crystal  symmetry  system  functional  remark  highest optical phonon frequency at Γ [cm⁻¹]  lab value
ZrS2  -  sheet  MACE-MPA-0 (machine-learned potential)  without LO-TO splitting  312  -
CoPt3Ge2Si2  Pm  -  MACE-MPA-0 (machine-learned potential)  without LO-TO splitting  345  -
tetragonal HgFI  P4̄m2  -  PET-MAD-S 1.6+D3(BJ) (machine-learned potential)  without LO-TO splitting  356  -
L10 MnGa  P4/mmm  -  r2SCAN  without LO-TO splitting  247  -
cubic Li₂CdPb  Fm3̄m  -  PET-OMat-S (machine-learned potential)  without LO-TO splitting  267  -
gallium nitride  -  2D slab  PET-OMat-S (machine-learned potential)  without LO-TO splitting  691  -
CsCl-type CoFe  -  under uniaxial strain of -3% in the [110] direction  CHGNet 0.3.0 (machine-learned potential)  without LO-TO splitting  193  -
AlBAs₂  -  2D slab  PET-OMat-S (machine-learned potential)  without LO-TO splitting  748  -
trigonal Al₂GeGa₅  P3m1  -  PET-MAD-S 1.6 (machine-learned potential)  without LO-TO splitting  314  -
tetragonal ordered Sc₀.₅In₀.₅N  P4/mmm  under uniaxial strain of -3% in the [110] direction  PW91  without LO-TO splitting  498  -
GeSnSeTe  R3m  -  PET-OMat-S (machine-learned potential)  without LO-TO splitting  162  -
wurtzite CdS  P63mc  -0.8% biaxial strain in the (0001) plane  PBE  without LO-TO splitting  284  CdS (F-43m): highest zone-centre phonon 246 cm⁻¹ (film, 4.1 nm, 100 K, in situ resonant Raman)
β-magnesium silicide  -  -  TPSS  without LO-TO splitting  275  highest zone-centre phonon 267 cm⁻¹ (at 300 K)
C  Fd-3m  -  r2SCAN+D3(BJ)-ATM  without LO-TO splitting  1328  highest zone-centre phonon 1332 cm⁻¹ (diamond, single crystal, Raman)
orthorhombic AlB₃N₄  Imm2  -  PBE+D3(BJ)  without LO-TO splitting  1525  -
trigonal platinum disulfide  P3̄m1  (0001) in-plane biaxial strain of +2%  PBE+D3(BJ)  without LO-TO splitting  326  PtS2 (P-3m1): highest zone-centre phonon 343 cm⁻¹ (film, Raman)